Lattice constant a: calculated and measured

### Ti5Si4 (P41212)
| source | value | notes |
|---|---|---|
| r²SCAN | 6.686 Å | calculated |
| measured | 6.713 Å | tetragonal, Zr5Si4 type |

### Sr2H3NO6 (P-62m)
| source | value | notes |
|---|---|---|
| r²SCAN | 6.597 Å | calculated |
| HSE | 6.637 Å | calculated |
| GGA-PBE | 6.7 Å | calculated |
| GGA-PBEsol | 6.573 Å | calculated |
| measured | 6.604 Å | 293 K, diffraction |

### 1T-TiS2 (P-3m1)
| source | value | notes |
|---|---|---|
| DFT-LDA | 3.316 Å | calculated |
| GGA-PBE | 3.416 Å | calculated |
| HSE | 3.407 Å | calculated |
| r²SCAN | 3.426 Å | calculated |
| PBE0 | 3.412 Å | calculated |
| measured | 3.407 Å | C6 (CdI2 type), 298 K, near-stoichiometric, slightly Ti-rich |

### YTlTe2 (R-3m)
| source | value | notes |
|---|---|---|
| r²SCAN | 4.45 Å | calculated |
| HSE | 4.443 Å | calculated |
| GGA-PBEsol | 4.36 Å | calculated |
| measured | 4.47 Å | α-NaFeO2 type |